r2SCAN+rVV10 run on ScAl3C3 in No. 166 finished: V/N = 12 Å3/atom [measured: ScAl3C3 (P63/mmc): volume = 11.68 Å³/atom (diffraction)]